DFT results

Crystal & Space group & Functional & Volume [Å3/atom] & observed \\
\hline
La$_2$Ir$_2$Al$_2$Ga & C2/m, no. 12 & HSE06 & 20.7 & - \\
Pb$_2$Ca$_2$SbBiS & I4mm, no. 107 & PBEsol & 31.1 & - \\
Pd$_2$Au$_2$Al & I4/mmm, no. 139 & SevenNet-0 (machine-learned potential) & 16.1 & - \\
ZrAg5 & C2/m & PBEsol & 17.4 & - \\
Ir3TeS & R3 & r2SCAN & 17.9 & - \\
Nb$_2$WMo & Fm$\bar{3}$m, no. 225 & r2SCAN & 16.8 & - \\
BaAu$_3$Si & I4mm, no. 107 & PET-OMat-S (machine-learned potential) & 23.1 & - \\
Mn$_2$Ge & I4/mmm, no. 139 & PBEsol & 12.7 & - \\
Sc5CO5 & C2/m & PBEsol & 11.7 & - \\
Ti$_6$BSb$_2$ & P$\bar{6}$2m, no. 189 & r2SCAN & 16.7 & - \\
TaNb3Ni4Si4 & Pm & PBEsol & 13.2 & - \\
Al$_3$AsSb$_2$ & I$\bar{4}$m2, no. 119 & r2SCAN & 27.2 & - \\
PbGe2F6 & C2/m & LDA & 15.5 & - \\
MgPb2SSe2 & P3m1 & r2SCAN & 25.5 & - \\
MgAl$_2$Nb$_6$C$_3$ & Cm, no. 8 & HSE03 & 14.8 & - \\
Be2C & Fm-3m & WC & 6.8 & volume = 6.77 Å³/atom (diffraction) \\
Zn2ZrTiSn2O10 & Cm & HSE06 & 12.8 & - \\
Y$_3$PSbAs & C2/m, no. 12 & PET-OMAD-S (machine-learned potential) & 24.7 & - \\
TiPtPd$_2$ & P4/mmm, no. 123 & PET-OMAD-S (machine-learned potential) & 14.6 & - \\
SiAsS & P$\bar{1}$, no. 2 & HSE06+D3 & 23.9 & - \\
Co$_4$Cu & R$\bar{3}$m, no. 166 & r2SCAN & 10.9 & - \\
Hg$_2$Zn$_3$Te$_5$ & I$\bar{4}$m2, no. 119 & PBEsol & 30.5 & - \\
MgCdSeTe & R3m, no. 160 & PBEsol & 30.2 & - \\
TiRh$_4$ZnInGa & I$\bar{4}$m2, no. 119 & PET-MAD-S 1.6 (machine-learned potential) & 14.5 & - \\
MgHfCuZn & F$\bar{4}$3m, no. 216 & MACE-MPA-0 (machine-learned potential) & 16.6 & - \\
Ca$_2$Zr$_3$O$_8$ & C2/m, no. 12 & rigid-ion Morse (force field) & 14.6 & - \\
ZnAlSbTe & Cm, no. 8 & SCAN+rVV10 & 28.6 & - \\
CaTiSb$_2$ & R3m, no. 160 & PET-OMat-S (machine-learned potential) & 26.9 & - \\
Hf$_3$Co$_2$CuAu$_2$ & Ama2, no. 40 & PET-OMat-S (machine-learned potential) & 16.5 & - \\
MgCdSe$_2$ & Cm, no. 8 & HSE06 & 27.6 & - \\
Cs2Ga2As2O & C2/m & r²SCAN+D4 & 26.3 & - \\
Cs$_2$NiPo$_2$ & Immm, no. 71 & PET-MAD-S 1.6 (machine-learned potential) & 39.3 & - \\